DFT results

Q: What does PET-OMat-S (machine-learned potential) give for YCuSi (space group P4/nmm)?
A: The atomic volume is 18.4 A^3/atom.
In experiments on YCuSi (P63/mmc), the volume is 18.49 Å³/atom (diffraction).

Task: estimate the RPA@r2SCAN result for RbIrS2 (space group P-3m1).
Answer: E_f -0.86 eV/atom